body-centered cubic tantalum ((001) biaxial strain, ε = +3%) was studied in PET-OMAD-S (machine-learned potential), where its E_strained − E_unstrained equals 11.90 meV per atom and its avg. in-plane stress (+ = tension) equals 3.967 GPa.
Within PET-OMat-S (machine-learned potential), zinc-blende gallium phosphide (space group F-43m) is found to have a volume of 21 Å3/atom. In the lab, it shows a volume of 20.24 Å³/atom (diffraction).
TiNbC2 (space group P4/mmm) was studied in revTPSS, where its heat of formation equals -0.9 eV per atom.
Within PET-OMAD-S (machine-learned potential), VTiC2 (space group P4/mmm) (remark: without LO-TO splitting) is found to have a highest phonon wavenumber at q = 0 (without LO–TO splitting) of 679 cm^-1.
Within DFT (LDA), LiPd2Hf (space group Fm-3m) is found to have a volume of 15 Å3/atom.
Within DFT-PBEsol, cubic barium fluoride (space group Fm-3m) (+3% [110] uniaxial strain) is found to have a volume of 20 Å3/atom. Experimentally, unstrained BaF2 (Fm-3m) has a volume of 19.86 Å³/atom (diffraction).
HfMo2 (space group Fd-3m) was studied in DFT-PBEsol, where its B0 equals 212 GPa.
PbCa3 (space group Pm-3m) was studied in DFT-PBE (remark: doubtful), where its density of states N(E) averaged over approximately EF ± 0.4 eV equals 0.384 states/eV per atom.
Within DFT-PBEsol, rock-salt sodium fluoride is found to have a lattice parameter along the a axis of 4.646 angstrom, a theoretical density of 2.782 g/cm³ and a ⟨dNN⟩ of 2.323 angstrom. Experimentally, NaF (Fm-3m) has a = 4.628 Å (halite structure) and a density of 2.79 g/cm³ (villiaumite, cubic).
Nb2W3 (space group R-3m) was studied in DFT-PBE, where its density of states N(E) averaged over approximately EF ± 0.2 eV equals 0.467 states/eV per atom.
Within AM05, ScAgSe2 (space group P-3m1) is found to have a me* of 0.42 m_0.
α-titanium (space group P63/mmc) ((0001) biaxial strain, ε = +3%) was studied in DFT-PBEsol, where its out-of-plane strain ε⊥ for the (0001) orientation equals -2.410 %.